First-principles data

When Tl3BiPu2Te6 in C2/m, monoclinic is calculated with r²SCAN+rVV10, the computed band gap Eg is 0.6 eV.
When KBiSe2 in R-3m is calculated with GW (G₀W₀@r²SCAN), the computed band gap Eg is 2.0 eV. Measurements on it find a band gap of 1.09 eV (powder, diffuse reflectance).
When LiMn3Cl8 in C2/m, monoclinic is calculated with HSE06, the computed band gap Eg is 0.5 eV.
When AcAl2CrO6 in C2/c, monoclinic is calculated with HSE06, the computed band gap Eg is 4.6 eV.